{"compound": "H2IBrO2", "space_group": "#1", "method": "r²SCAN+D4", "static relative permittivity": 5.2}
{"compound": "zirconium disilicide (ZrSi2)", "space_group": "#70", "method": "DFT (PBE)", "atomic volume [Å^3/atom]": 16.6, "lab value": "ZrSi2 (Cmcm): volume 16.71 Å³/atom (diffraction)"}
{"compound": "Ba3Rh5In", "space_group": "#164", "method": "PET-OMAD, quasi-harmonic to first order (on a structure that the potential relaxed and DFT didn't)", "mean linear thermal expansivity at 300 K calculated with a machine-learned force field (MLFF) [ppm/°C]": 18.0, "mean Grüneisen constant at 300 K using a machine-learned force field": 2.78, "MLIP-predicted coefficient of thermal expansion α_a at 300 K [ppm/°C]": 18.9, "linear thermal expansion coefficient along the b axis at 300 K from a machine-learned potential [ppm/°C]": 18.9, "linear thermal expansion coefficient α_c at 300 K calculated with a machine learning interatomic potential [ppm/°C]": 16.3}
{"compound": "Cs2AgFeCl6", "space_group": "Fm-3m", "method": "r²SCAN+rVV10", "heat of formation [eV/atom]": -1.63}